GeSi<sub>5</sub> [C2/m] by Tersoff (force field) => volume per atom 20.4 Å³ per atom
Pt<sub>3</sub>S<sub>2</sub>Se<sub>4</sub> [P3m1], (0001)-plane biaxial strain: +1% by r2SCAN+D3(BJ)-ATM (remark: doubtful: it relaxed to a cell whose proportions differ from the given one's by over 8%) => E<sub>strain</sub> 2.304 meV per atom, average in-plane stress (tensile positive) 1.770 GPa
ordered Al<sub>0.2</sub>Ga<sub>0.8</sub>As [I-4] by GW (G0W0 from PBE) => calculated band-gap energy 1.56 eV [experimental value: Al0.2Ga0.8As (alloy, F-43m): band gap 1.76 eV (film, low temperature, -400 mV bias, photocurrent onset)]
Co2CuAl2 [I4/mmm] by GGA-PBEsol => magnetization M 0.46 μB per atom
Bi<sub>4</sub>P<sub>2</sub>Te<sub>5</sub>Se [P3m1], ε<sub>biax</sub> = +2% in the (10-10) plane, all other strains zero by optB88-vdW => calculated band-gap energy 0.00 eV
BaCaF<sub>2</sub>Cl<sub>2</sub> [P4mm] by DFT-LDA => elastic-constant Debye temperature T<sub>D</sub> 314.1 K
TaCr<sub>5</sub>N<sub>6</sub> [P-6m2], at a pressure of 12 GPa by GGA-PBE => volume per atom 8.3 Å³ per atom
ordered Ga<sub>1.5</sub>Al<sub>0.5</sub>O<sub>3</sub> [R3], ε<sub>biax</sub> = +2% in the (0001) plane, all other strains zero by GGA-PBE => calculated direct gap E<sub>g</sub>,dir 2.768 eV [experimental value: Ga1.5Al0.5O3 (alloy, monoclinic beta, C2/m): band gap 5.15 eV (film, XPS energy loss onset)]
InGa4N5 [R3m] by PET-OMAD-S (machine-learned potential) => elastic modulus C<sub>44</sub> 71.23 GPa, ν<sub>H</sub> 0.281, estimated Vickers hardness (empirical correlation) 12.78 GPa, polycrystalline longitudinal sound velocity 6.633 km s⁻¹, polycrystalline transverse sound velocity 3.659 km s⁻¹, elastic-constant Debye temperature T<sub>D</sub> 527.6 K
Ca2TiSnO6 [P4/mmm], on the lattice of Sr2TiSnO6 by r2SCAN meta-GGA => calculated direct gap E<sub>g</sub>,dir 2.886 eV
ordered Hf<sub>0.25</sub>Ti<sub>0.75</sub>N [C2/m], (100)-plane biaxial strain: -1.2% by GGA-PBEsol => distance from Hf to its farthest first-shell neighbor 2.235 Å, lattice strain Δd/d<sub>0</sub> of the (100) planes 0.894 %
Cu2InAlO4 [C2/m], +1.6% uniaxial strain along [010], other dimensions held by DFT-LDA => average nearest-neighbor distance 1.871 Å, min. O–1NN distance 1.821 Å, distance from O to its farthest first-shell neighbor 2.168 Å
NaFeP2S7 [C2] by GGA-PBE => mass density 2.274 g/cm³, average nearest-neighbor distance 2.159 Å, lattice parameter along the a axis 8.599 Å, b-axis lattice constant 9.543 Å, cell parameter along the c axis 6.679 Å, β (conventional cell) 103.3 degrees
ordered GaSe<sub>0.75</sub>S<sub>0.25</sub> [P3m1] by PBE+D3(BJ) (remark: without LO-TO splitting) => highest optical phonon frequency at Γ 324 cm^-1 [experimental value: GaSe0.75S0.25 (alloy, P-6m2): highest zone-centre phonon 324.9 cm⁻¹ (300 K, Raman scattering)]
tetragonal perovskite PbVO<sub>3</sub>, (110)-plane biaxial strain: +1.6% by r2SCAN meta-GGA => lattice strain Δd/d<sub>0</sub> of the (110) planes -0.546 %
Ba2CaMoO6 [Fm-3m], +1.5% biaxial strain in the (001) plane by GGA-PBE => mass density 5.445 g/cm³, average nearest-neighbor distance 2.186 Å, min. Ba–1NN distance 3.007 Å, distance from Ba to its farthest first-shell neighbor 3.039 Å, lattice strain Δd/d<sub>0</sub> of the (001) planes -0.771 %
cubic perovskite BaTiO<sub>3</sub>, (001)-plane biaxial strain: -2% by GGA-PBE => volume per atom 12.8 Å³ per atom [experimental value: unstrained BaTiO3 (Pm-3m): volume 13.14 Å³/atom (298 K, diffraction)]
hcp Mg [P63/mmc], -1.2% biaxial strain in the (11-20) plane by MEAM (force field) => E<sub>strain</sub> 1.458 meV per atom, average in-plane stress (tensile positive) -0.843 GPa
ordered In<sub>0.5</sub>Al<sub>1.5</sub>O<sub>3</sub> [R3] by GGA-PBEsol => formation energy per atom -2.73 eV atom⁻¹
BaPbSr2Hf4O12 [I4/mmm] by PET-MAD-S 1.6+D3(BJ) (machine-learned potential) => volume per atom 14.0 Å³ per atom
Tl<sub>4</sub>PbTe<sub>3</sub> [I4/mcm], (001)-plane biaxial strain: +1.5% by PBE0 => calculated direct gap E<sub>g</sub>,dir 1.257 eV [experimental value: unstrained Tl4PbTe3 (tetragonal, I4/mcm): band gap 0.19 eV (single crystal, ellipsometry / UV-vis diffuse reflectance)]
SnBi [Fm-3m] by PET-OMat-S (machine-learned potential) (remark: without LO-TO splitting) => highest optical phonon frequency at Γ 67 cm^-1
GaAl3N4 [P3m1], -1.5% biaxial strain in the (0001) plane by GW (G0W0 from PBEsol) => calculated direct gap E<sub>g</sub>,dir 4.893 eV [experimental value: Al0.75Ga0.25N (alloy, wurtzite, P63mc): band gap 5.25 eV (film, 300 K, deep-UV photoluminescence)]
MgIn<sub>2</sub>S<sub>4</sub> [Fd-3m] by GGA-PBE => calculated direct gap E<sub>g</sub>,dir 1.778 eV
In<sub>5</sub>GaTe<sub>2</sub>Se<sub>4</sub>, free-standing 2D crystal, -1.5% equibiaxial in-plane strain by LAK (remark: doubtful) => E<sub>vac</sub> − E<sub>CBM</sub> 3.82 eV
TiO<sub>2</sub> [P6<sub>2</sub>22] by PET-OMat-S (machine-learned potential) => volume per atom 20.2 Å³ per atom [experimental value: TiO2 (P42/mnm): volume 10.41 Å³/atom (diffraction)]
LaYO<sub>3</sub> [P3m1] by HSE06@PBE => calculated direct gap E<sub>g</sub>,dir 6.231 eV
GeSi<sub>2</sub>O<sub>6</sub> [C2], (001)-plane biaxial strain: +3% by HSEsol => calculated band-gap energy 6.31 eV
B2 TaMo by MS2 (remark: without LO-TO splitting) => highest optical phonon frequency at Γ 232 cm^-1
HfTiZr<sub>2</sub>O<sub>8</sub> [I-42m], (001)-plane biaxial strain: +1.5% by r2SCAN meta-GGA => lattice parameter along the a axis 5.109 Å, cell parameter along the c axis 10.34 Å, mass density 6.605 g/cm³, average nearest-neighbor distance 1.993 Å, min. Zr–1NN distance 2.072 Å, distance from Zr to its farthest first-shell neighbor 2.072 Å
Sc<sub>2</sub>MnFeO<sub>6</sub> [R3] by GGA-PBE (remark: not the ground state) => electronic density of states near the Fermi level (within about 0.2 eV) 0.492 states/eV per atom, spin polarization near E<sub>F</sub> -99.86 %, maximum atom-resolved spin moment 3.581 μ_B
ordered Sn<sub>0.25</sub>Si<sub>0.75</sub>O<sub>2</sub> [C2], (001)-plane biaxial strain: -1.2% by MACE-MPA-0 (machine-learned potential) => volume per atom 16.7 Å³ per atom